We ran DD-r²SCANH on bismuth antimonate (space group I4₁/a) and found that its calculated band gap E_g is 4.4 eV. When tetragonal diplatinum silicide is calculated with optB88-vdW (remark: without LO-TO splitting), the highest optical phonon frequency at Γ is 324 cm^-1. We ran DFT-LDA on InCdCuS₃ (space group Cm) and found that its Debye temperature (elastic) is 261.6 K. When InScN₂ (space group Pmn2₁) is calculated with TPSSh, the calculated lowest direct bandgap is 2.164 eV. When RbCsTe (space group P4₂/mmc) is calculated with r2SCAN meta-GGA, the static relative permittivity is 6. We ran r2SCAN meta-GGA on AlAg₆In (space group P4/mmm) and found that its ρ(300 K) is 6 μΩ cm. When Hf2AuAg3 (space group P4mm) is calculated with DFT (PBEsol), the ΔE_f is -0.2 eV atom⁻¹. When Hf2TiTe6 (space group R-3) is calculated with rVV10, the N(E) within ~0.2 eV of E_F is 0.444 states/eV per atom, the VRH shear modulus G is 18.91 GPa, the Young's modulus (Voigt–Reuss–Hill average) is 46.99 GPa, the elastic tensor component C11 is 72.65 GPa, the elastic tensor component C12 is 17.01 GPa and the elastic tensor component C13 is 15.99 GPa. We ran HSE06 hybrid DFT on tellurium(IV) oxide (space group C2) (under 3 GPa pressure) and found that its calculated lowest direct bandgap is 4.213 eV. Measurements on TeO2 (alpha-TeO2 (paratellurite), P41212) at ambient pressure find a smallest direct gap of 3.79 eV (powder, diffuse reflectance spectroscopy). We ran r²SCAN+D3(BJ) on AlAsGeSe (space group P3m1) and found that its conduction-band effective mass is 0.43 m₀. We ran HSE03+SOC on Sc₂SiTe (space group R3̄m) (-1% equibiaxial strain in (101̄0)) and found that its N(E) within ~0.2 eV of E_F is 0.136 states/eV per atom, its energy difference ΔE with respect to the unstrained lattice is 1.980 meV atom⁻¹ and its mean in-plane stress (negative in compression) is -1.383 GPa. We ran HSE06+D3 on HRhS2 (space group Pmn21) (+2% biaxial strain in the (010) plane, other dimensions held) and found that its calculated lowest direct bandgap is 1.693 eV, its energy difference ΔE with respect to the unstrained lattice is 7.770 meV atom⁻¹ and its mean in-plane stress (negative in compression) is 3.957 GPa. When Al₄InAs₄Sb (space group R3m) is calculated with r2SCAN meta-GGA, the conduction-band effective mass is 0.11 m₀. We ran DFT-LDA on Ru₃FeSi₄ (space group Im3̄m) and found that its average volume per atom is 12 Å^3/atom. When PtCoSe₄ (space group P2/m) is calculated with r²SCAN+rVV10 (remark: without LO-TO splitting), the highest optical phonon frequency at Γ is 284 cm^-1. When AuLiH₂ (space group R3̄m) (-2% [112̄0] uniaxial strain) is calculated with r2SCAN meta-GGA (remark: without LO-TO splitting), the highest optical phonon frequency at Γ is 2051 cm^-1. When Ti2VW (space group Fm-3m) is calculated with DFT (PBEsol), the elastic tensor component C12 is 132.2 GPa, the elastic tensor component C44 is 36.20 GPa, the highest spin moment of any atom is 1.297 μ_B, the isotropic Poisson ratio (VRH) is 0.394, the aggregate compressional wave velocity V_P is 4.734 km/s and the polycrystalline transverse sound velocity is 1.978 km/s. We ran DFT (PBEsol) on GeSiC₂ (space group P4̄m2) ((001) biaxial strain, ε_∥ = +3%, ε_⊥ = 0) and found that its energy difference ΔE with respect to the unstrained lattice is 27.86 meV atom⁻¹ and its mean in-plane stress (negative in compression) is 12.90 GPa. When Al₃In₂PAs₄ (space group I4̄m2) is calculated with HSE06 hybrid DFT, the calculated lowest direct bandgap is 1.792 eV. We ran r2SCAN meta-GGA on HfAuLi2 (space group F-43m) and found that its lowest optical-branch frequency at the BZ center (negative for an imaginary mode) is 120.3 cm^-1. When TlSe-type GaInTe₂ (space group I4/mcm) (under 2 GPa pressure) is calculated with DFT (PBEsol) (remark: without LO-TO splitting), the highest optical phonon frequency at Γ is 220 cm^-1. When TlCr₂ (space group I4/mmm) is calculated with r2SCAN meta-GGA, the K_0 is 165 GPa. When Au₂Nb₃Hf₃ (space group R32) is calculated with HSE06 hybrid DFT, the calculated band gap E_g is 0.0 eV. When Cu₂MgCa₃ (space group P4/mmm) (+0.5% equibiaxial strain in (100)) is calculated with r2SCAN meta-GGA (remark: without LO-TO splitting), the highest optical phonon frequency at Γ is 206 cm^-1.